Computed values

Calculations on RbTaSI4 [C2] (on the lattice of RbTaSBr4) with r²SCAN+D3(BJ) (remark: without LO-TO splitting) yield a maximum zone-center phonon frequency (no LO-TO splitting) of 486 cm⁻¹.
With PBEsol, we obtain for Cs2Pd2PtSe4 [Fmmm, #69] (+1.5% biaxial strain in the (010) plane, other dimensions held) (remark: without LO-TO splitting) a maximum zone-center phonon frequency (no LO-TO splitting) of 244 cm⁻¹.
Calculations on AlMn2Mo [Fm-3m, #225] with r2SCAN (remark: doubtful; without LO-TO splitting) yield a maximum zone-center phonon frequency (no LO-TO splitting) of 317 cm⁻¹.
With r2SCAN, we obtain for Ru2SnZr [Fm-3m, #225] (+1% biaxial strain in the (001) plane, other dimensions held) (remark: without LO-TO splitting) a maximum zone-center phonon frequency (no LO-TO splitting) of 210 cm⁻¹.
Calculations on AsBr2Ca3I [P4/mmm, #123] with PBEsol (remark: without LO-TO splitting) yield a maximum zone-center phonon frequency (no LO-TO splitting) of 211 cm⁻¹.
With PET-OMat-S (machine-learned potential), we obtain for NNb2 [R-3m, #166] (at 8 GPa) (remark: without LO-TO splitting) a maximum zone-center phonon frequency (no LO-TO splitting) of 579 cm⁻¹.
With PET-OMat-S (machine-learned potential), we obtain for Cu2InTa [Fm-3m, #225] (+3% biaxial strain in the (110) plane, other dimensions held) (remark: without LO-TO splitting) a maximum zone-center phonon frequency (no LO-TO splitting) of 164 cm⁻¹.
Calculations on rhombohedral KNbO3 [R3m] (+4.5% uniaxial strain along [11-20]) with PBEsol (remark: without LO-TO splitting) yield a maximum zone-center phonon frequency (no LO-TO splitting) of 593 cm⁻¹. Measurements on unstrained KNbO3 (R3m) find a highest zone-centre phonon of 600 cm⁻¹ (A1(TO) frequency).